Computed values

crystal; space group; system; observed; functional; remark; result
Sr2ZrNbO6; P4/mmm, #123; -; -; LDA; -; "lattice constant a 5.721 Å; lattice constant c 4.045 Å; density 5.710 g/cm³; mean distance to the nearest neighbour 2.171 Å"
PbSi3CGe3; Pmm2, #25; same cell size and shape as SnSi3CGe3; -; AM05; -; calculated band gap 0.00 eV
rutile-type ZrO2; -; biaxially strained by +3.6% in the (001) plane; unstrained ZrO2 (P21/c): volume = 11.74 Å³/atom (diffraction); PBE; -; volume 13.7 Å³/atom
Mg5S4Se; R3m; -; -; PBE; -; "density 2.295 g/cm³; mean distance to the nearest neighbour 2.475 Å; lattice constant a 4.072 Å; lattice constant c 49.68 Å; mean distance from the Mg site to its 4 nearest neighbours 2.491 Å"
defect chalcopyrite HgGa2S4; -; uniaxial strain ε = -1% along [001]; -; PBE; doubtful; hole mass (harmonic mean over directions) 0.447 m_e
TaW2MoS8; Pmm2; +2.4% uniaxial strain along [100]; -; optB86b-vdW; -; volume 18.5 Å³/atom
Sr2H2ClBr; P4mm, #99; +4.5% shear deformation between [110] and [001]; -; PBEsol; -; lowest optical phonon at the zone centre (negative if imaginary) 89.96 cm⁻¹
Ba2HfZrO6; P4/mmm, #123; -; -; AM05; -; calculated band gap 3.17 eV
Li2WNi3O8; P63mc, #186; -; -; PBE+U; -; net magnetic moment 0.29 μB/atom
rock-salt NaBr; Fm-3m, #225; (111) plane strained biaxially by +1.5%, remaining dimensions unchanged; -; PBE; -; "energy relative to the unstrained cell 1.031 meV/atom; mean in-plane stress, positive in tension 0.651 GPa"
BaPI; Cc, #9; -; -; PBE; doubtful: it includes the strain energy of another functional's geometry; formation energy -0.78 eV/atom
RuSe2; Pnnm, #58; -; -; PET-OMat-S+D3(BJ) (machine-learned potential); -; bulk modulus 144 GPa